Computed values

- orthorhombic LuAsO$_4$ in Cmcm: DFT (PBE) volume 14.6 Å³ per atom [lab value: LuAsO4 (I41/amd): volume 12.53 Å³/atom (diffraction)]
- rhombohedral MnMoCl$_6$ in R$\bar{3}$: r²SCAN+U+rVV10 density 3.35 g/cm³, energy above competing phases 36 meV/atom
- monoclinic NaCuMnS$_2$ in P2/m: DFT (PBE) net magnetic moment 0.00 μB per atom
- hexagonal BaWO$_4$ in P6$_2$22: r2SCAN meta-GGA calculated band gap 5.33 eV
- monoclinic FeAl$_2$I$_8$ in C2/m: r²SCAN+U+rVV10 volume 38.5 Å³ per atom
- monoclinic Mn$_2$NbO$_3$F$_3$ in P2$_1$: r²SCAN+U net magnetic moment 0.00 μB per atom
- 4H-BaMnO3 in P63/mmc: PBEsol+DMFT at 600 K magnetic ions' share of the states at the poorer edge of the gap by DMFT, taken as 0 if there is no gap or a wide band sets it 54 %, mean lasting moment of the Mn atoms by DMFT 2.9 μB
- elpasolite Cs$_2$NaScBr$_6$: r²SCAN+rVV10 calculated band gap 3.55 eV
- rock-salt AgCl in Fm-3m: HSE06 hybrid DFT calculated band gap 2.40 eV [lab value: band gap 3.25 eV (0 K, indirect)]
- tetragonal BeCl$_2$ in I$\bar{4}$2d: r²SCAN+U density 2.11 g/cm³ [lab value: BeCl2 (phase not stated): density 1.899 g/cm³ (298 K)]
- Zr5Pb3B in P63/mcm: DFT (PBEsol) formation energy -0.50 eV per atom
- trigonal Ti$_2$VC$_3$ in P$\bar{3}$m1: r2SCAN meta-GGA net magnetic moment 0.00 μB per atom
- CaMnO2 in R-3m, element: Mn: PBEsol+U+V mean U by linear response 5.90 eV, mean V to the ligands by linear response 0.65 eV, d share of the valence-band top by PBEsol+U+V 24 %
- LiLaTc2O6 in Pmc21: DFT (PBEsol) density 6.33 g/cm³
- triclinic Ca$_2$MnSbO$_6$ in P$\bar{1}$: r²SCAN+U net magnetic moment 0.00 μB per atom
- Sc3BeZn2Al3 in C2/m: r2SCAN meta-GGA net magnetic moment 0.00 μB per atom